First-principles data

According to r2SCAN+U, Rb$_3$NiCl$_5$ (#12) has a volume of 30.7 Å³/atom.

Experiment gives Rb2HgO2 (I4/mmm) a volume of 24.20 Å³/atom (diffraction). At the DFT (PBE) level, Rb$_2$HgO$_2$ (#139) shows a volume of 25.8 Å³/atom.

At the DFT (r2SCAN) level, cadmium hexafluorozirconate (#148) shows a volume of 16.9 Å³/atom.

At the HSEsol level, KAgTe2 (P4/mbm) shows a volume of 33.0 Å³/atom.

According to DFT (r2SCAN), SrLaCoO4 (I4mm) has a volume of 12.7 Å³/atom.

According to vdW-DF3-opt2, Ge$_3$Sb$_2$As$_4$Te (#160) has a volume of 27.5 Å³/atom.

According to r2SCAN+rVV10, Ag4TeS (P21) has a volume of 20.8 Å³/atom.

According to DFT (r2SCAN), NaBaGaH6 (P3m1) (no spin) has a volume of 12.1 Å³/atom.

According to r2SCAN+rVV10, Sr$_3$La$_2$W$_2$O$_{12}$ (#148) has a volume of 14.1 Å³/atom.

According to DFT (PBEsol), Th$_5$Pt$_2$In$_4$ (#55) has a volume of 25.7 Å³/atom.

At the DFT (r2SCAN) level, Zr$_5$SnSb$_3$ (#38) shows a volume of 22.3 Å³/atom.

According to DFT (PBE), Nd$_3$Ni$_2$CuGa$_3$ (#189) has a volume of 19.6 Å³/atom.

At the hybrid DFT (HSE06) level, sodium diselenide (#194) shows a volume of 25.6 Å³/atom.

According to r2SCAN+rVV10, CsAs$_4$O$_6$Cl (#160) has a volume of 20.3 Å³/atom.

According to r2SCAN+rVV10, FeSbO$_3$ (#54) has a volume of 13.6 Å³/atom.

According to DFT (r2SCAN), Ce2AuN2Br (P21/m) has a volume of 19.4 Å³/atom.

Experiment gives LiBO2 (P21/c) a volume of 9.26 Å³/atom (diffraction). According to DFT (r2SCAN), LiBO2 (P41212) has a volume of 7.2 Å³/atom.

At the r2SCAN+U level, SrCrSiO$_4$ (#15) shows a volume of 13.4 Å³/atom.

According to DFT (r2SCAN), LaPdZn$_4$Si$_2$ (#123) has a volume of 17.9 Å³/atom.

At the DFT (PBE) level, CoSeS (#198) shows a volume of 15.2 Å³/atom.

According to r2SCAN+rVV10, Tl$_2$CuBeCl$_6$ (#11) has a volume of 25.1 Å³/atom.

According to r2SCAN+rVV10, defect chalcopyrite magnesium gallium selenide has a volume of 25.1 Å³/atom.

According to DFT (r2SCAN), Li3ScIrO6 (C2) has a volume of 10.0 Å³/atom.

According to DFT (r2SCAN), CaLa$_2$TaSb$_5$ (#63) has a volume of 27.8 Å³/atom.